We ran DFT (PBEsol) on CdBe6S7 (space group R3m) and found that its calculated band gap Eg is 1.5 eV.
When In3AlP2As2 (space group Pmm2) is calculated with HSE12s, the calculated band gap Eg is 1.4 eV.
We ran GW (G0W0@r2SCAN) on CaAl2Se4 (space group I-4) and found that its calculated band gap Eg is 4.7 eV.
When Lu2MoO6 (space group I-42m) is calculated with hybrid DFT (HSE06), the calculated band gap Eg is 5.1 eV.
We ran RS-DDH on ordered K2Se0.5Te0.5 (space group R-3m) and found that its calculated band gap Eg is 3.8 eV.
When Al3B2P3As2 (space group R3m) (under biaxial strain of +1.5% in the (0001) plane, other dimensions fixed) is calculated with HSEsol, the calculated band gap Eg is 1.2 eV.
We ran r2SCAN+rVV10 on Ge3Si6C (space group Cm) (uniaxial [001] strain of +3%) (remark: doubtful: the gap is so narrow that the bands may be crossed or inverted) and found that its calculated band gap Eg is 0.1 eV.
We ran r2SCAN+D3(BJ)-ATM on YScSe2O6F2 (space group Pm) and found that its calculated band gap Eg is 4.2 eV.
When LuCuO2 (space group R-3m) (under biaxial strain of +2% in the (10-10) plane, other dimensions fixed) is calculated with r2SCAN+D3(BJ)-ATM, the calculated band gap Eg is 2.5 eV.
When PtSnSeS2 (space group C2/m) (-1.5% biaxial strain in the (010) plane) is calculated with EV93, the calculated band gap Eg is 1.4 eV.
Measurements on unstrained ScS (Fm-3m) find a band gap of 0 eV (a metal, no gap). We ran DFT (r2SCAN) on rock salt ScS (ε = -2.25% along [001], all other strain components zero) and found that its calculated band gap Eg is 0.0 eV.
We ran HLE16 on YSc2In2N5 (space group C2/m) and found that its calculated band gap Eg is 1.7 eV.